Simulation summary

Task: estimate the rev-vdW-DF2 result for HfGeO4 in P-4m2.
Answer: average electron effective mass 0.25 m0

Q: What does PET-MAD-S 1.6+D3(BJ) (machine-learned potential) give for AuNaSe in P4/nmm (remark: without LO-TO splitting)?
A: The top zone-centre optical mode is 217 cm^-1.

Task: estimate the DFT (PBE) result for TaScLi₂Se₄ in P2/m.
Answer: near-Fermi-level density of states (DOS, window half-width ≈ 0.2 eV) 0.416 states/eV per atom

Q: What does DFT (PBE) give for SnSb₂P₂I₂ in R3m?
A: The average volume per atom is 29.0 A^3/atom.

Task: estimate the revPBE result for Ge₃Pb₃C₂ in R3m.
Answer: E_form 0.62 eV atom⁻¹

Q: What does DFT (PBE) give for Y2ScAlN4 in R-3m?
A: The elastic constant C13 is 85.41 GPa, the elastic constant C33 is 379.9 GPa and the elastic constant C44 is 108.3 GPa.

In experiments on Si (Fd-3m), the shear modulus is 66.2 GPa, the Young's modulus is 160 GPa (roughly), the Poisson's ratio is 0.27 (298 K) and the microindentation hardness is 1150 kgf/mm².
Task: estimate the DFT (PBE) result for hexagonal diamond Si.
Answer: G_Hill 61.83 GPa, modulus of elasticity (Hill average) 150.6 GPa, energy relative to the diamond cubic phase 11.01 meV/atom, νH 0.218 and empirically estimated Vickers hardness 9.336 GPa

Task: estimate the DFT (PBEsol) result for Co₂GeSi in P4/mmm (lattice fixed to that of Ru₂GeSi).
Answer: magnetic moment 0.35 Bohr magnetons per atom